Simulation summary

Compound  Symmetry  Case  experimental value  Functional  Remark  Result
Sc5RhPt4  P4/mmm  -  -  r²SCAN  -  DOS near E$_F$ (about ±0.2 eV) 0.499 states/eV per atom
ordered Ge$_{0.875}$Si$_{0.125}$C  R3m  P = 1 GPa  -  GFN1-xTB (tight binding)  -  DOS near E$_F$ (about ±0.4 eV) 0.189 states/eV per atom
Cu2GeSe3  Cm  -  Cu2GeSe3 (Cc): formation enthalpy = -173.9 kJ/mol (powder, 298 K, EMF with a solid Cu+ electrolyte)  PBEsol+D3(BJ)  doubtful: it includes the strain energy of another functional's geometry  ΔE$_f$ -0.10 eV atom⁻¹
Mn$_2$CrGeS$_6$  R3  uniaxial [0001] strain of +4.5%  -  r²SCAN  -  calculated E$_g$ 0.00 eV
Ti$_3$SSe$_3$Te$_2$  P3m1  lattice fixed to that of Hf$_3$SSe$_3$Te$_2$  -  r²SCAN+D3(BJ)  doubtful: the average over energy may be far from the value at the Fermi level itself, and can even change the other way  DOS near E$_F$ (about ±0.2 eV) 0.423 states/eV per atom
ZnPb$_3$O$_4$  Amm2  -  -  DD-r²SCANH  -  onset energy of strong light absorption (abs. coeff. 10/μm) 2.755 eV; 589 nm reflectivity 19.98 %; refractive index n (λ = 589 nm) 2.616; imaginary part of the refractive index at 589 nm 0.031; refractive index n (λ = 193 nm) 2.042; imaginary part of the refractive index at 193 nm 1.235
VAg$_5$  P2/m  P = 3 GPa  -  PBEsol  -  mean atomic volume 16.1 A^3/atom
lanthanum disilicate  C2/m  lattice fixed to that of Gd$_2$Si$_2$O$_7$  -  HSE12  -  calculated minimum direct band gap 7.159 eV
CuSnAgIn  Pmm2  -  -  PBEsol  -  ΔE$_f$ 0.10 eV atom⁻¹
YInCO  R$\bar{3}$m  -  -  r²SCAN  -  incompressibility 137 GPa
Zr$_3$IrCoNiAl$_3$  P$\bar{6}$  -  -  r²SCAN+rVV10  -  DOS near E$_F$ (about ±0.4 eV) 0.505 states/eV per atom
ordered Ag$_2$GeS$_2$Te$_{0.5}$Se$_{0.5}$  Cm  -2% (001) biaxial strain  -  AM05  -  calculated minimum direct band gap 0.571 eV